C4H4N6O4 (P21/c): calculated and measured properties

Volume
- calculated, r²SCAN+rVV10: 9.55 Å³/atom
- measured: 10.19 Å³/atom (294 K, diffraction)